First-principles data

Crystal	Symmetry	Theory	Remark	Result	lab value
NiU2C2	No. 139	r²SCAN	-	maximum local magnetic moment 1.09 μ_B; Js 0.00 T; magnitude of the spin polarisation P at the Fermi energy 0.0 %; magnetic energy difference ΔE = E_other − EFM (lowest-energy other order) -21 meV per magnetic atom	-
LaNi2O6	P-31m	r2SCAN+U	-	maximum local magnetic moment 0.16 μ_B; Js 0.11 T; magnitude of the spin polarisation P at the Fermi energy 100 %; magnetic energy difference ΔE = E_other − EFM (lowest-energy other order) 11 meV per magnetic atom	-
Co2Rb3O5	No. 1	r2SCAN+U	the magnetic order is undecided	maximum local magnetic moment 2.87 μ_B; Js 0.05 T; magnetic energy difference ΔE = E_other − EFM (lowest-energy other order) -276 meV per magnetic atom	-
MnCuY2O6	No. 14	r²SCAN	-	maximum local magnetic moment 2.48 μ_B; Js 0.21 T; magnetic energy difference ΔE = E_other − EFM (lowest-energy other order) -8 meV per magnetic atom	-
CdMnO2	R-3m	r2SCAN+U	-	maximum local magnetic moment 4.28 μ_B; Js 0.00 T; magnetic energy difference ΔE = E_other − EFM (lowest-energy other order) -37.5 meV per magnetic atom	-
MgCd2MnTe4	Pnma	r2SCAN+rVV10	-	maximum local magnetic moment 4.38 μ_B; Js 0.00 T; magnetic energy difference ΔE = E_other − EFM (lowest-energy other order) -4 meV per magnetic atom	-
NiZnTl2F6	No. 123	r2SCAN+U	-	maximum local magnetic moment 1.76 μ_B; Js 0.00 T; magnetic energy difference ΔE = E_other − EFM (lowest-energy other order) -22 meV per magnetic atom	-
MnCoCuF6	No. 5	r2SCAN+U	-	maximum local magnetic moment 4.17 μ_B; Js 0.77 T; magnetic energy difference ΔE = E_other − EFM (lowest-energy other order) -48 meV per magnetic atom	-
Ni8Nb	No. 139	r²SCAN	-	maximum local magnetic moment 0.44 μ_B; Js 0.29 T; magnitude of the spin polarisation P at the Fermi energy 68 %; magnetic energy difference ΔE = E_other − EFM (lowest-energy other order) 11 meV per magnetic atom	-
Ni4LiO5	No. 12	r2SCAN+U	-	maximum local magnetic moment 1.67 μ_B; Js 0.13 T; magnitude of the spin polarisation P at the Fermi energy 100 %; magnetic energy difference ΔE = E_other − EFM (lowest-energy other order) -39 meV per magnetic atom	-
Fe3Na7O4S4	No. 81	r²SCAN	-	maximum local magnetic moment 3.57 μ_B; Js 0.00 T; magnetic energy difference ΔE = E_other − EFM (lowest-energy other order) -228 meV per magnetic atom	-
MnCu2F6	No. 164	PBE	-	maximum local magnetic moment 2.84 μ_B; Js 0.18 T; magnetic energy difference ΔE = E_other − EFM (lowest-energy other order) 0.0 meV per magnetic atom	-
Ni3K2Cs3F11	No. 99	r2SCAN+U	-	maximum local magnetic moment 1.74 μ_B; Js 0.00 T; magnetic energy difference ΔE = E_other − EFM (lowest-energy other order) -44 meV per magnetic atom	-
ZnPtC3N3	No. 11	r²SCAN	-	maximum local magnetic moment 0.25 μ_B; Js 0.00 T; magnetic energy difference ΔE = E_other − EFM (lowest-energy other order) -19.4 meV per magnetic atom	-
Cu2PbCl6	No. 4	r2SCAN+rVV10	-	maximum local magnetic moment 0.58 μ_B; Js 0.00 T; magnetic energy difference ΔE = E_other − EFM (lowest-energy other order) -2 meV per magnetic atom	-
Ir2Mn6N	No. 123	r²SCAN	-	maximum local magnetic moment 3.72 μ_B; Js 0.00 T; magnitude of the spin polarisation P at the Fermi energy 0.0 %; magnetic energy difference ΔE = E_other − EFM (lowest-energy other order) -359 meV per magnetic atom	-
FeCsS2	No. 119	PBE	-	maximum local magnetic moment 3.03 μ_B; Js 0.00 T; magnetic energy difference ΔE = E_other − EFM (lowest-energy other order) -517 meV per magnetic atom	-
Cu3La2NaP3	No. 194	r²SCAN	-	maximum local magnetic moment 0.10 μ_B; Js 0.05 T; magnitude of the spin polarisation P at the Fermi energy 15 %	-
Mn2Be17	P-6m2	r²SCAN	-	maximum local magnetic moment 2.47 μ_B; Js 0.00 T; magnitude of the spin polarisation P at the Fermi energy 0.0 %; magnetic energy difference ΔE = E_other − EFM (lowest-energy other order) -12 meV per magnetic atom	-
VTaC2	No. 166	r²SCAN	-	maximum local magnetic moment 0.35 μ_B; magnitude of the spin polarisation P at the Fermi energy 0.0 %	-
Pd3ScY3La3	No. 186	PBE	-	maximum local magnetic moment 0.10 μ_B; Js 0.03 T; magnitude of the spin polarisation P at the Fermi energy 4 %; magnetic energy difference ΔE = E_other − EFM (lowest-energy other order) 3 meV per magnetic atom	-
ordered Ba0.5Ca0.5MnGe	No. 129	r²SCAN	-	maximum local magnetic moment 3.98 μ_B; Js 0.00 T; magnitude of the spin polarisation P at the Fermi energy 0.0 %; magnetic energy difference ΔE = E_other − EFM (lowest-energy other order) -237 meV per magnetic atom	-
IrMn	No. 141	r²SCAN	-	maximum local magnetic moment 3.48 μ_B; Js 0.00 T; magnitude of the spin polarisation P at the Fermi energy 0.0 %; magnetic energy difference ΔE = E_other − EFM (lowest-energy other order) -273 meV per magnetic atom	-
TiAlAc2O6	No. 65	r2SCAN+U	-	maximum local magnetic moment 0.65 μ_B; Js 0.00 T; magnetic energy difference ΔE = E_other − EFM (lowest-energy other order) -27 meV per magnetic atom	-
Fe3AgSe5	No. 20	r²SCAN	-	maximum local magnetic moment 3.45 μ_B; Js 0.00 T; magnetic energy difference ΔE = E_other − EFM (lowest-energy other order) -448 meV per magnetic atom	-
TcVCl6	No. 162	r2SCAN+U	-	maximum local magnetic moment 2.20 μ_B; Js 0.00 T; magnetic energy difference ΔE = E_other − EFM (lowest-energy other order) -119 meV per magnetic atom	-
VCrN2	No. 123	r²SCAN	-	maximum local magnetic moment 2.25 μ_B; Js 0.41 T; magnitude of the spin polarisation P at the Fermi energy 73 %; magnetic energy difference ΔE = E_other − EFM (lowest-energy other order) -187 meV per magnetic atom	-
MnRbCl4	No. 148	r2SCAN+U	-	maximum local magnetic moment 3.78 μ_B; Js 0.28 T; magnetic energy difference ΔE = E_other − EFM (lowest-energy other order) 28 meV per magnetic atom	-
Fe2Y3Si3	No. 63	r²SCAN	-	maximum local magnetic moment 2.36 μ_B; Js 0.00 T; magnitude of the spin polarisation P at the Fermi energy 0.0 %; magnetic energy difference ΔE = E_other − EFM (lowest-energy other order) -53 meV per magnetic atom	-
HfYSi	No. 139	r²SCAN	-	maximum local magnetic moment 0.27 μ_B; Js 0.19 T; magnitude of the spin polarisation P at the Fermi energy 10 %; magnetic energy difference ΔE = E_other − EFM (lowest-energy other order) 15 meV per magnetic atom	-
YCuO3	R-3c	r²SCAN	-	maximum local magnetic moment 0.77 μ_B; Js 0.00 T; magnetic energy difference ΔE = E_other − EFM (lowest-energy other order) -131 meV per magnetic atom	-
Mn2AlB2 MAB phase	Cmmm	PBE	-	maximum local magnetic moment 0.69 μ_B; Js 0.00 T; magnitude of the spin polarisation P at the Fermi energy 0.0 %; magnetic energy difference ΔE = E_other − EFM (lowest-energy other order) -22 meV per magnetic atom	ordered moment = 0.71 μB (for Mn, at 1.6 K, by neutron diffraction)